Computed values

With r2SCAN, we obtain for B2 Ba1 O6 Pb1 (R-3) a mean atomic volume of 13.7 Å³ per atom.
Calculations on Ge1 K2 Te4 (P21/c) with r2SCAN+rVV10 yield a mean atomic volume of 36.8 Å³ per atom. In the lab, it shows a volume of 37.42 Å³/atom (diffraction).
With r2SCAN, we obtain for TiNb2N4 (Cmcm) a mean atomic volume of 10.6 Å³ per atom.
With r2SCAN+U, we obtain for Mo1 Na1 O3 (P21/c) a mean atomic volume of 11.4 Å³ per atom.
With PBEsol, we obtain for Sn7WO16 (Immm) a mean atomic volume of 12.3 Å³ per atom.
With r2SCAN, we obtain for Pt5 Si1 Sn1 (P4/mmm) a mean atomic volume of 15.9 Å³ per atom.
Calculations on Bi1 La3 Rh1 (Pnma) with r2SCAN+rVV10 yield a mean atomic volume of 31.0 Å³ per atom.
With r2SCAN+rVV10, we obtain for Rb2Cu2ZrTe4 (C222) a mean atomic volume of 31.2 Å³ per atom.